Simulation summary

## thiospinel zinc thiochromite
LDA results
net magnetic moment: 0.85 μB/atom
lab value: saturation moment per atom 0.8571 μB (single crystal, in a saturating field, 1.5 K, pulsed-field magnetisation)

## monoclinic AlB<sub>4</sub>GaMn<sub>4</sub> (space group C2/m), (010) biaxial strain, ε = +0.5%
LDA results
net magnetic moment: 0.12 μB/atom

## cubic Ni<sub>2</sub>SnW (space group Fm-3m), fixed Ni<sub>2</sub>MnSn cell
PBEsol results
net magnetic moment: 0.00 μB/atom

## tetragonal AgCoCu<sub>6</sub> (space group P4/mmm)
PBEsol results
net magnetic moment: 0.14 μB/atom

## CaYCo4O7 (space group C2)
r2SCAN results
net magnetic moment: 0.00 μB/atom

## rhombohedral lanthanum orthoferrite, ferromagnetic
WC results
net magnetic moment: 0.66 μB/atom
lab value: LaFeO3 (orthorhombic perovskite, Pnma): saturation moment per atom 0.0088 μB (single crystal, in a saturating field, weak ferromagnetic moment of canted antiferromagnet, bulk)

## tetragonal Be<sub>3</sub>CoMnZn<sub>3</sub> (space group P-4m2), applied [110]–[001] shear of +4.5%
r2SCAN results
net magnetic moment: 0.44 μB/atom

## rhombohedral Fe<sub>2</sub>O<sub>3</sub> (iron sesquioxide) (space group R-3c), (0001) biaxial strain, ε<sub>∥</sub> = -4.5%, ε<sub>⊥</sub> = 0
PBEsol results
net magnetic moment: 0.40 μB/atom
lab value: unstrained Fe2O3 (γ, Fd-3m): saturation moment per atom 0.49 μB (approximate)

## cattierite (cobalt disulfide), at p = 1.5 GPa
PBE results
net magnetic moment: 0.29 μB/atom
lab value: CoS2 (Pa-3): net moment 0.31 μB/atom (from the magnetisation, on a single crystal)

## CoCl2, sheet, +2% uniaxial strain along a shortest lattice vector
r2SCAN results
net magnetic moment: 1.00 μB/atom

## Sr2CaMn3O9 (space group Fmm2)
PBE+U results
net magnetic moment: 0.62 μB/atom

## NaYMnO4 (space group Pbcm)
r2SCAN results
net magnetic moment: 0.43 μB/atom